Benchmark for LiMg2Ga (Fm-3m)

### Lattice constant a
| source | value | notes |
|---|---|---|
| DFT-PBE | 6.665 Å | calculated |
| DFT (LDA) | 6.528 Å | calculated |
| lab | 6.569 Å | diffraction |

### Volume
| source | value | notes |
|---|---|---|
| PET-OMAD-S (machine-learned potential) | 18.02 Å³/atom | calculated |
| DFT-PBE | 18.61 Å³/atom | calculated |
| DFT (LDA) | 17.39 Å³/atom | calculated |
| DFT (r2SCAN) | 18.1 Å³/atom | calculated |
| PBE+D3 | 18.18 Å³/atom | calculated |
| PBE+D3(BJ) | 17.41 Å³/atom | calculated |
| MACE-MPA-0 (machine-learned potential) | 18.5 Å³/atom | calculated |
| vdW-DF-C09 | 18.4 Å³/atom | calculated |
| PET-MAD-S 1.6 (machine-learned potential) | 18.02 Å³/atom | calculated |
| revTPSS | 17.95 Å³/atom | calculated |
| LAK | 18.34 Å³/atom | calculated |
| PET-OMat-S (machine-learned potential) | 18.46 Å³/atom | calculated |
| lab | 17.72 Å³/atom | diffraction |